r2SCAN predicts that Si2Sr3Zn4 in C2/m has a cell volume per atom of 24 Å³ per atom. r2SCAN gives MgHCl in P63/mmc (+2.25% biaxial strain in the (11-20) plane, other dimensions held) an avg. NN distance rNN of 2.057 angstrom, a d_min(H–first shell) of 1.812 angstrom and a maximum first-shell bond length around hydrogen of 1.812 angstrom. PBEsol gives CNNbV in C2/m (at p = 3 GPa) a cell volume per atom of 10 Å³ per atom. LDA gives lead(II) oxide (PbO) in P4/nmm an electron effective mass of 0.25 m_0. HSE06 predicts that As2Ca4ClI in R-3m has a formation energy from the elements of -1.7 eV per atom. MACE-MPA-0 (machine-learned potential) predicts that MnCoFe2 in P4/mmm (-0.75% uniaxial strain along [001]) has a cell volume per atom of 11 Å³ per atom. GW (G0W0@r2SCAN) predicts that C8H9NSe in P-1 has a calculated bandgap energy of 4.2 eV. PBEsol gives Rb2KCrI6 in P-3m1 a calculated bandgap energy of 1.2 eV. As measured, Cd0.5Zn0.5S0.5Se0.5 (wurtzite, P63mc) has a band gap of 2.45 eV (film, 300 K, optical transmission). vdW-DF-C09 gives CdSSeZn in R3m (strained +2.25% in shear between [1-100] and [0001]) a calculated Eg^dir of 0.815 eV. Measurements on Ni0.75Pd0.25 (alloy, Fm-3m) find a saturation moment per atom of 0.59 μB. PBEsol+SOC gives Ni3Pd in I4/mmm a total magnetic moment per atom of 0.6 Bohr magnetons per atom. rVV10 predicts that C6FeP6Si2 in P-31m (remark: without LO-TO splitting) has a highest phonon wavenumber at q = 0 (without LO–TO splitting) of 1223 cm^-1. PET-OMAD-S (machine-learned potential) predicts that AlTeS in P21/c has a compression modulus of 51 GPa.